Computed values

[DFT (PBEsol)] wurtzite AlN (space group P63mc), (10-10) surface, 10.8 Å film: VBM depth below vacuum = 5.72 eV [lab value: AlN (P63mc): ionisation energy = 9.5 eV (air-exposed epitaxial film, unchanged after sputter and anneal, synchrotron ARUPS)]
[PBE+D3(BJ)] hexagonal cadmium(II) selenide(101̄0), 18.6 Å thick: VBM depth below vacuum = 5.74 eV [lab value: CdSe (P63mc): ionisation energy = 6.6 eV (photoemission threshold)]
[DFT-LDA] HfZrO4 (space group P21/m), (010) surface, 3.6 Å film: VBM depth below vacuum = 6.59 eV
[vdW-DF-cx] TaAlN₂O(010) (space group Cc), 12.2 Å thick: VBM depth below vacuum = 4.99 eV
[DFT (PBEsol)] Sc2InN3 (space group P-3m1), (10-10) surface, 5.6 Å film: VBM depth below vacuum = 3.95 eV
[HSE06@PBE] Ga₃P₂As(112̄0) (space group P3m1), 7.8 Å thick: VBM depth below vacuum = 5.63 eV
[DFT-LDA] Ga2TeSe (space group R3m), sheet, 3 layers (remark: doubtful): VBM depth below vacuum = 4.65 eV
[DFT (PBE)] ilmenite-type LiNbO3 (space group R-3), (10-11) surface, 13.0 Å film: VBM depth below vacuum = 7.40 eV